| Formula | Space group | System | Theory | Volume per atom [Å3/atom] | measured |
|---|---|---|---|---|---|
| PtS | P4$_2$/mmc | - | PW91 | 19.2 | volume = 18.36 Å³/atom (diffraction) |
| CuAu-ordered AsGa$_2$Sb | P-4m2 | - | PBE | 26.9 | - |
| AlAuGa | F-43m | - | PBE | 19.0 | - |
| BeSeTeZn | P3m1 | biaxially strained by -0.75% in the (0001) plane | PET-MAD-S 1.6 (machine-learned potential) | 22.5 | - |
| CaCd$_2$ | P6/mmm | - | PBE | 26.6 | - |
| NaCl-type CaS | - | biaxially strained by +1.6% in the (001) plane | PBE+D3(BJ) | 23.0 | unstrained CaS (Fm-3m): volume = 23.03 Å³/atom (diffraction) |
| GaInN$_2$ | P-4m2 | biaxially strained by +2% in the (110) plane | GFN1-xTB (tight binding) | 15.1 | - |
| 2H-SiC | P63mc | +3% biaxial strain in the (0001) plane | EDIP (force field) | 10.8 | unstrained SiC (P63mc): volume = 10.34 Å³/atom (diffraction) |